cubic InMo [Pm-3m] / PBE / unit-cell edge length a: 3.314 angstrom / D<sub>calc</sub>: 9.619 g/cm³ / average nearest-neighbor distance: 2.870 angstrom
rhombohedral Zn<sub>3</sub>InGaO<sub>6</sub> [R3m], +1.5% uniaxial deformation along [0001] / PBE / electron effective mass: 0.16 m₀ [observed: unstrained Zn3InGaO6 (R-3m): electron mass 0.2 m_e (Seebeck coefficient against carrier density)]
rhombohedral Ti<sub>5</sub>RuAlC<sub>3</sub> [R3m], +3% strain along [0001], no Poisson relaxation / r2SCAN / electronic density of states near the Fermi level (within about 0.2 eV): 0.447 states/eV per atom / strain energy per atom: 11.65 meV per atom / longitudinal stress in uniaxial tension (+) or compression (−): 9.578 GPa
rhombohedral AgCrTe<sub>2</sub> [R3m] / PBEsol / V/N: 25.0 Å³ per atom
SnSi4C5 [Imm2], +1% biaxial strain in the (001) plane, other dimensions held / PBEsol (remark: doubtful) / electron effective mass: 0.29 m₀
tetragonal PbCaTi<sub>2</sub>O<sub>6</sub> [P4/mmm], P = 8 GPa / PBEsol / calculated minimum direct band gap: 2.173 eV
orthorhombic Mn<sub>2</sub>NiMgAl<sub>4</sub> [Pmmm] / PBE / D<sub>calc</sub>: 4.436 g/cm³ / average nearest-neighbor distance: 2.609 angstrom / unit-cell edge length a: 2.828 angstrom / cell parameter along the b axis: 5.636 angstrom / unit cell dimension c: 7.064 angstrom / average of the 12 shortest interatomic distances from the Mg site: 2.796 angstrom
BaSrHfTiO6 [Pmmm], -1.5% uniaxial strain along [001] / PBE (remark: doubtful: the result may have an error that comes from the set-up or the analysis) / electron effective mass: 0.68 m₀
cubic lanthanum cobaltite [Pm-3m], P = 6 GPa / PET-OMat-S (machine-learned potential) / V/N: 10.9 Å³ per atom [observed: LaCoO3 (Pm-3m) at ambient pressure: volume 11.15 Å³/atom (diffraction)]
monoclinic YInGa<sub>2</sub>Al<sub>2</sub>P<sub>6</sub> [Cm], -2.4% (010) biaxial strain / GW (G0W0 from PBE) / calculated minimum direct band gap: 1.882 eV
hexagonal octalithium stannate [P6<sub>3</sub>cm] / r2SCAN / V/N: 9.8 Å³ per atom [observed: Li8SnO6 (R-3): volume 8.77 Å³/atom (diffraction)]
Si2GeC [P-4m2], -1.6% uniaxial strain along [110] / rSCAN / calculated bandgap energy: 0.00 eV
CdHgS2 [P-4m2], +2.25% shear strain between [110] and [001] / r2SCAN / calculated bandgap energy: 0.58 eV
trigonal Sn<sub>2</sub>PtS<sub>5</sub>Se [P3m1], +1% strain along [0001], no Poisson relaxation / PBE+D3(BJ) (remark: doubtful) / m<sub>h</sub>* (harmonic average over directions): 1.199 m₀
trigonal PbHgTe<sub>2</sub> [P3m1] / LDA (remark: doubtful: the gap is so narrow that the bands may be inverted) / m<sub>h</sub>* (harmonic average over directions): 0.386 m₀
tetragonal RuCuAg [I4mm] / WC / electronic density of states near the Fermi level (within about 0.2 eV): 0.887 states/eV per atom / average electron speed at the Fermi level: 3.954 10⁵ m/s
H<sub>4</sub>NF Ih / PET-OMat-S (machine-learned potential) / V/N: 10.2 Å³ per atom [observed: volume 10.17 Å³/atom (diffraction)]
monoclinic Mg<sub>4</sub>ZrSiO<sub>8</sub> [C2/m] / SevenNet-l3i5 (machine-learned potential) (remark: without LO-TO splitting) / highest phonon wavenumber at q = 0 (without LO–TO splitting): 700 cm^-1
α-cristobalite germanium dioxide / PBE+D3(BJ) / V/N: 14.6 Å³ per atom [observed: GeO2 (P42/mnm): volume 9.23 Å³/atom (diffraction)]
orthorhombic ordered Ta<sub>1.5</sub>Nb<sub>1.5</sub>Si<sub>2</sub> [Amm2], +1.6% (001) biaxial strain / PET-OMat-S (machine-learned potential) / V/N: 16.3 Å³ per atom
hexagonal Mg<sub>2</sub>Ag<sub>3</sub>In<sub>3</sub> [P-6m2], (0001) plane strained biaxially by +2.4%, remaining dimensions unchanged / PBE / average nearest-neighbor distance: 3.014 angstrom / minimum first-shell coordination distance d<sub>min</sub> of Mg: 2.974 angstrom / maximum first-shell bond length around magnesium: 3.255 angstrom
trigonal ordered ZnS<sub>0.5</sub>Se<sub>0.5</sub> [P3m1], -3.6% (0001) biaxial strain / PBEsol / electron effective mass: 0.14 m₀
monoclinic PtPdSi<sub>2</sub> [P2<sub>1</sub>/m] / LDA (remark: doubtful: it includes the strain energy of another functional's geometry) / formation energy from the elements: -0.68 eV per atom
orthorhombic Pb<sub>2</sub>SbTaO<sub>6</sub> [Amm2] / MACE-MPA-0 (machine-learned potential) (remark: doubtful: it relaxed to a cell whose proportions differ from the given one's by over 8%) / V/N: 17.5 Å³ per atom
rhombohedral ordered Cd<sub>0.5</sub>Zn<sub>0.5</sub>Se [R3m] / Stillinger-Weber (force field) / V/N: 25.1 Å³ per atom
trigonal SnSi<sub>5</sub>C<sub>6</sub> [P3m1] / PET-OMat-S (machine-learned potential) (remark: without LO-TO splitting) / highest phonon wavenumber at q = 0 (without LO–TO splitting): 921 cm^-1
cubic Sr<sub>2</sub>SnPbO<sub>6</sub> [Fm-3m] / MACE-MPA-0+D3(BJ) (machine-learned potential) / V/N: 14.6 Å³ per atom
orthorhombic GaBNSb [Pmm2], P = 6 GPa / rev-vdW-DF2 / V/N: 15.0 Å³ per atom
KCo2Cd6In3 [P6/mmm] / PBE / max. atomic spin moment m<sub>s</sub>: 0.710 Bohr magnetons
cubic Mg<sub>2</sub>TlIn [F-43m] / rSCAN / calculated bandgap energy: 0.00 eV
rhombohedral SrHfP<sub>2</sub> [R-3m], P = 2 GPa / WC / electronic density of states near the Fermi level (within about 0.2 eV): 0.155 states/eV per atom / average electron speed at the Fermi level: 6.121 10⁵ m/s
orthorhombic Ge<sub>2</sub>CO<sub>6</sub> [C222] / SevenNet-l3i5 (machine-learned potential) (remark: without LO-TO splitting) / highest phonon wavenumber at q = 0 (without LO–TO splitting): 1094 cm^-1